CsAsSe2 (space group Cm) by r2SCAN with spin-orbit coupling => r²SCAN spin-splitting energy ΔE at the VBM 5 meV, conduction-band-edge spin splitting calculated with r²SCAN 9 meV, ΔE_valley (VBM, r2SCAN) 5 meV
ZnGeF6 (space group R-3) by HSE => computed E_gap 7.27 eV
Sn2OF2 (space group C2/m) by r2SCAN with independent particles and HSE06's gap, at long wavelengths => long-wavelength birefringence in the independent-particle approximation 0.158, long-wavelength refractive index (IPA) 2.04
Y4GaGe2 (space group I-42d) by r2SCAN, from the Fermi surface => average plasma frequency ω_p 1.94 eV
NbRuB3 (space group Cmcm) by GGA-PBEsol => atomic volume 9.3 A^3/atom
Hf3Ta3CoTe2 (space group P-62m) by r2SCAN+rVV10 => magnetization M 0.00 Bohr magnetons per atom
SrAsBr (space group P2_1/m), gap: HSE06, wavelength: 589, thickness: 500 by an independent-particle absorption spectrum (r2SCAN+rVV10, shifted to HSE06's gap) => computed absorption onset offset E_onset − E_g 1.51 eV, n(589 nm) 3.06, birefringence at a wavelength of 589 nm 0.707
Pb3MgO4 (space group P6_3/m) by r²SCAN => atomic volume 21.4 A^3/atom
Sr3YCu3O8 (space group I4mm) by r²SCAN => highest magnetic moment on any atom 0.68 μ_B, volume magnetization μ_0M 0.00 T, absolute spin polarisation at the Fermi level 0.0 %, energy advantage of parallel spin alignment over the best alternative arrangement -45 meV per magnetic atom
Nb3GaC2 (space group R3m) by r²SCAN => magnetization M 0.00 Bohr magnetons per atom
Mg2AlB6 (space group P6/mmm) by isotropic Eliashberg theory in PBEsol => isotropic Migdal–Eliashberg critical temperature 1.3 K
GaSbO4 (space group Cmmm) by a calculation of effective masses (r2SCAN on HSE06's structure, without spin-orbit coupling) => minimum eigenvalue of the hole effective-mass tensor 1.10 m0, maximum eigenvalue of the hole effective-mass tensor 1.90 m0, splitting between the top two valence bands at the VBM 0.70 eV, min[E_CB2(k) − E_CB1(k)] for k near the CBM (r2SCAN) 4.12 eV, minimum energy spacing between the highest and second-highest valence bands near the band edge 0.61 eV
CsVN2 (space group Fd-3m) by r2SCAN, of the electrons alone, at long wavelengths => RI 3.600, birefringence δ 0.000
Y4Se3S3 (space group R32) by r²SCAN => computed E_gap 2.50 eV
Rb2KSbCl6 (space group Fm-3m) by the Bethe-Salpeter equation (on r2SCAN's bands) => Bethe-Salpeter binding energy E_b of the first singlet exciton 1.115 eV, energy of the first bright exciton relative to the lowest singlet exciton 0.000 meV, total oscillator strength density of the lowest-lying bright exciton 2.87 per nm³, oscillator strength of the first bright exciton along its strongest polarization direction 2.9 per nm³, energy of the lowest singlet exciton relative to the lowest triplet 1080.5 meV
RbCd4As3 (space group P4/mmm) by HSE => computed min. direct gap 0.64 eV
Cs2LiPS4 (space group Imm2) by r²SCAN => optical dielectric constant calculated with r2SCAN 3.23
GeSi2O6 (space group P3_1) by r²SCAN => clamped-ion dielectric permittivity ε(∞) 2.55, min ω_opt(Γ) 88 cm-1, maximum phonon frequency ω_max at Γ (with NAC) 1188 cm-1
Sn2SbTe2 (space group I4/mmm) by r²SCAN => computed E_gap 0.00 eV
LaAcO2Te (space group P4/mmm), temperature: 300 by Boltzmann equation in PET-MAD, on a structure that the potential relaxed and DFT didn't => average lattice thermal conductivity at 300 K from the Boltzmann transport equation with a machine-learned potential 7.83 W/(m K), κ_L along the highest-κ_L direction (BTE, MLIP, 300 K) 10.54 W/(m K), lattice contribution to the thermal conductivity at 300 K, minimized over direction (Boltzmann equation, ML interatomic potential) 2.40 W/(m K), max-to-min anisotropy ratio of the phonon thermal conductivity at 300 K from BTE calculations with a machine-learned force field 4.38, average isotopically pure lattice thermal conductivity at 300 K (BTE, machine-learning potential) 8.04 W/(m K), average phonon broadening relative to mode frequency at 300 K from the BTE with a machine-learning force field 1.3 %
Tl2PbSe3 (space group I4/mmm) by r²SCAN => atomic volume 28.2 A^3/atom
CdGeO3 ilmenite (space group R-3) by HSE => computed min. direct gap 3.54 eV, volumetric mass density 6.85 g/cm3, formation energy with respect to competing phases 24 meV per atom; vs measured: CdGeO3 (diopside type, C2/c): density = 5.7 g/cm³ (direct density measurement)
LaCuTeSe (space group P21/m) by r²SCAN (remark: without LO-TO splitting) => highest Γ-point phonon frequency 179 cm-1
Lu2Ni2Al (space group Immm) by r²SCAN => signed spin polarisation of the current (majority +, minority −) 0.0 %, min. plasma freq. over all directions 2.82 eV, maximum plasma frequency over all directions 5.59 eV, ρ_0λ 13.9 10⁻¹⁶ Ω m², ρλ along the best axis 9.3 10⁻¹⁶ Ω m², ρλ along the worst axis 27.3 10⁻¹⁶ Ω m²
K2NbMo5S6 (space group Pm) by r2SCAN+rVV10 => signed spin polarisation of the current (majority +, minority −) 0.0 %, rms Fermi velocity 3.73 10⁵ m/s, min. plasma freq. over all directions 0.25 eV, ρ_0λ 63.6 10⁻¹⁶ Ω m², ρλ along the best axis 21.9 10⁻¹⁶ Ω m², largest intraband plasma frequency 3.29 eV
CaMg2F6 (space group P-31m) by r²SCAN => bulk modulus B 82 GPa
ZrNbSe (space group P4/nmm) by r²SCAN => atomic volume 20.8 A^3/atom
ThAg2As2 (space group P-3m1) by r2SCAN, of the electrons alone, at long wavelengths => RI 3.923, birefringence δ 0.192
GdF3 (space group P6_3/mmc) by r²SCAN (remark: the magnetic order is undecided) => highest magnetic moment on any atom 6.88 μ_B, volume magnetization μ_0M 1.69 T, energy advantage of parallel spin alignment over the best alternative arrangement 0.0 meV per magnetic atom; vs measured: GdF3 (Pnma): saturation moment per atom = 1.75 μB (powder, 2 K, VSM magnetometry)
Y2PdCd (space group Fm-3m), wavelength: 633, thickness: 10 by PBEsol, for the best-conducting or the mean polarisation (remark: above a zero of ε1 at 2.26 eV that is too damped to count) => energy of the lowest-lying plasmon mode for the most conducting or the mean polarization 9.84 eV
LiMgPdAl (space group R-3m) by r²SCAN => atomic volume 15.2 A^3/atom
Mg2Pt4Si (space group I4/mmm) by r²SCAN => ρ(300 K) 5.8 μΩ-cm